Calculated properties

With GGA-PBEsol, we obtain for MnGeTe2 (Pmmm) a formation energy of 0.0 eV per atom. With GGA-PBEsol, we obtain for AgRu (Ama2) a formation energy of 0.6 eV per atom. With SevenNet-0+D3(BJ) (machine-learned potential), we obtain for CaZrO2I2 (P4mm, No. 99) a formation energy of -2.6 eV per atom. With MACE-MPA-0 (machine-learned potential), we obtain for an atomically thin sheet of Pb3GeSe4 a formation energy of -0.3 eV per atom. Calculations on WNb2 (Fmmm, No. 69) with SevenNet-0 (machine-learned potential) yield a formation energy of -0.1 eV per atom. Calculations on SnGeSSe (Pmc21) with rVV10 yield a formation energy of -0.4 eV per atom. Calculations on Ba3SrNb2O9 (P-3m1, No. 164) with GGA-PBEsol yield a formation energy of -3.0 eV per atom. Calculations on InAlN2 (P-6m2) with PET-OMAD-S+D3(BJ) (machine-learned potential) yield a formation energy of -0.5 eV per atom. Calculations on CaLaRu2O6 (Fm-3m, No. 225) with GGA-PBE yield a formation energy of -1.8 eV per atom. With GGA-PBEsol, we obtain for PtSe (F-43m, No. 216) a formation energy of 0.1 eV per atom. Calculations on TaWS3Se (P3m1, No. 156) with optB88-vdW (remark: doubtful: it includes the strain energy of another functional's geometry) yield a formation energy of -1.0 eV per atom. In experiments on SnSe (Pnma), the formation enthalpy is -21.5 kcal/mol (298 K). Calculations on rock-salt SnSe (Fm-3m) with GGA-PBE yield a formation energy of -0.4 eV per atom. With PET-MAD-S 1.6 (machine-learned potential), we obtain for Ba3Mg2Ta3Sb10 (Amm2, No. 38) a formation energy of -0.2 eV per atom. Calculations on GeSi2C2Sn (P3m1) with DFT-LDA yield a formation energy of 0.4 eV per atom. Experiment gives Cs2NaLaCl6 (Fm-3m) a formation enthalpy of -2391 kJ/mol (ideal cryolite (elpasolite), cubic, single crystal, 298 K, solution calorimetry with thermochemical cycle). With GGA-PBE, we obtain for elpasolite Cs2NaLaCl6 (Fm-3m) a formation energy of -2.2 eV per atom. Calculations on SrGa2S4 (Cccm) with PET-OMat-S (machine-learned potential) yield a formation energy of -1.2 eV per atom. With GGA-PBE, we obtain for MgZn5S6 (Cm, No. 8) a formation energy of -0.9 eV per atom. With MS2, we obtain for Al6TeO12 (R-3, No. 148) (remark: doubtful: it includes the strain energy of another functional's geometry) a formation energy of -2.6 eV per atom. With GGA-PBEsol, we obtain for LiNbO2S (Cc, No. 9) a formation energy of -2.0 eV per atom. Calculations on In2GaN2As (P3m1, No. 156) with PBE+D3(BJ) yield a formation energy of 0.0 eV per atom. Calculations on InGaS2 (P-6m2) with PBE+D3(BJ) yield a formation energy of -0.7 eV per atom. With WC, we obtain for Rb3NbO8 (I-42m, No. 121) (remark: doubtful: it includes the strain energy of another functional's geometry) a formation energy of -1.5 eV per atom. With GGA-PBE, we obtain for TaPdGe (P-62m, No. 189) a formation energy of -0.3 eV per atom. Calculations on TiTaRu2 (P4/mmm, No. 123) with GGA-PBEsol yield a formation energy of -0.5 eV per atom. Calculations on As5SbSe2Te7 (P3m1, No. 156) with r2SCAN+rVV10 yield a formation energy of 0.0 eV per atom. With r2SCAN meta-GGA, we obtain for CoRuSi2 (P4/mmm, No. 123) (remark: doubtful: it includes the strain energy of another functional's geometry) a formation energy of -0.4 eV per atom. Calculations on Ge3S2Se (Immm, No. 71) with MACE-MPA-0 (machine-learned potential) yield a formation energy of -0.2 eV per atom. Calculations on Ba2ZrNbO6 (P4/mmm, No. 123) (initial space group P4/mmm) with GGA-PBE yield a formation energy of -3.0 eV per atom. Calculations on CoAgCuAl (I-4m2, No. 119) with PET-OMat-S (machine-learned potential) yield a formation energy of 0.0 eV per atom. With PET-OMAD-S (machine-learned potential), we obtain for ordered Sc0.5In0.5N (P4/nmm, No. 129) a formation energy of -0.9 eV per atom. Calculations on BaPd2PAs (P4mm, No. 99) with PET-OMat-S (machine-learned potential) yield a formation energy of -0.8 eV per atom. With r2SCAN meta-GGA, we obtain for manganese phosphorus trisulfide (C2/m, No. 12) (remark: doubtful: it includes the strain energy of another functional's geometry) a formation energy of -0.7 eV per atom.